Simulation summary

Within PBEsol+DMFT, RhMgNaH<sub>6</sub> in F-43m, cubic is found to have a largest lasting moment of a d shell in the paramagnet of 0.025 μB and a largest instantaneous moment of a d shell of 1.048 μB. CuCoTi in Cmcm, orthorhombic was studied in PBEsol, where its lowest optical phonon at the zone centre (negative if imaginary) equals 91.06 cm⁻¹. Au<sub>5</sub>Ta in C2/m, monoclinic (biaxially strained by -1.5% in the (001) plane) was studied in LDA (VWN), where its density of states within about 0.2 eV of the Fermi level equals 0.458 states/eV per atom. HgTe in P3221 (+2% biaxial strain in the (11-20) plane, other dimensions held) was studied in r2SCAN (remark: without LO-TO splitting), where its highest zone-center phonon frequency equals 179 cm⁻¹. When HgTe (zinc blende, F-43m) is measured, the highest zone-centre phonon is 116 cm⁻¹ (film, 1.5 K, resonant Raman scattering). Within optB88-vdW, Zr2PdAl3 in R-3m is found to have a formation energy of -0.67 eV per atom. Within PBEsol+DMFT, MoSe<sub>2</sub> in P-6m2, hexagonal is found to have a calculated band gap of 1.25 eV. In the lab, MoSe2 (P-6m2) shows an optical gap of 1.54 eV (film, 1 layer, room-temperature photoluminescence). PbAg<sub>2</sub>Cl<sub>4</sub> in C2/m, monoclinic was studied in PET-MAD-S 1.6 (machine-learned potential), where its lowest optical phonon at the zone centre (negative if imaginary) equals 25.36 cm⁻¹. KCu2VO4 in I-42m was studied in SOGGA11, where its calculated smallest direct gap equals 0.606 eV. AlSb in P6<sub>3</sub>/mmc, hexagonal (biaxially strained by +2% in the (0001) plane) was studied in rMS-RPBEl, where its density of states within about 0.2 eV of the Fermi level equals 0.355 states/eV per atom, its mean Fermi velocity equals 8.505 10⁵ m/s and its mean in-plane stress, positive in tension equals 1.151 GPa. Within DD-PBE0, Ca<sub>4</sub>PoTe<sub>3</sub> in Pm-3m, cubic is found to have a calculated band gap of 2.43 eV. Within PBEsol, NbGaO<sub>4</sub> in I-4, tetragonal (remark: doubtful) is found to have a hole mass (harmonic mean over directions) of 3.825 m_e. Al<sub>3</sub>NAs<sub>2</sub> in I-4m2, tetragonal was studied in WC, where its calculated smallest direct gap equals 0.232 eV. YNaO<sub>2</sub> in P6<sub>3</sub>/mmc, hexagonal (under uniaxial strain of -2% in the [11-20] direction) was studied in HSE06, where its volume equals 13.9 Å³ per atom. As measured, unstrained YNaO2 (C2/c) has a volume of 13.62 Å³/atom (diffraction). Within HSE06, Nb3V3C2N4 in P3m1 is found to have a density of states within about 0.4 eV of the Fermi level of 0.360 states/eV per atom. SnSi4 in Imma was studied in HSE12, where its calculated band gap equals 0.00 eV. Within r2SCAN, WTa<sub>4</sub>C<sub>2</sub>N<sub>3</sub> in P3m1, trigonal is found to have a formation energy of -0.88 eV per atom. AuLi<sub>2</sub>NaI<sub>4</sub> in I-42m, tetragonal was studied in WC, where its bulk modulus equals 18 GPa. Within WC, YAgCa<sub>2</sub> in P4mm, tetragonal is found to have a density of states within about 0.2 eV of the Fermi level of 1.095 states/eV per atom and a mean Fermi velocity of 2.495 10⁵ m/s. Bi2O2Se in I4/mmm (at 2.5 GPa) was studied in DD-r²SCANH, where its calculated smallest direct gap equals 2.292 eV. Within r2SCAN, tetragonal zircon VBiO<sub>4</sub> in I4<sub>1</sub>/amd, tetragonal is found to have a lowest optical phonon at the zone centre (negative if imaginary) of 64.87 cm⁻¹, a mean electronic relative permittivity of 5.333, a long-wavelength refractive index (mean over directions) of 2.309 and a birefringence (extraordinary less ordinary index) of 0.320. As measured, VBiO4 (phase not stated) has a refractive index of 2.45 (at 670 nm, mean index). Within PBEsol, ordered Cd<sub>0.4</sub>Hg<sub>0.6</sub>Te in I-4m2, tetragonal is found to have a volume of 34.4 Å³ per atom. Ga<sub>3</sub>AlCr in R-3m, rhombohedral was studied in WC (remark: doubtful: it includes the strain energy of another functional's geometry), where its energy of mixing from CrGa4 and CrAl4 in the Im-3m structure equals -9.020 meV/atom. Ag2Hg2Sc2TeS5 in P1 was studied in PET-OMAD-S (machine-learned potential), where its formation energy equals -0.73 eV per atom. Y2ScInN4 in P4/mmm (+3% biaxial strain in the (001) plane, other dimensions held) was studied in r2SCAN, where its energy relative to the unstrained cell equals 28.78 meV/atom and its mean in-plane stress, positive in tension equals 10.46 GPa.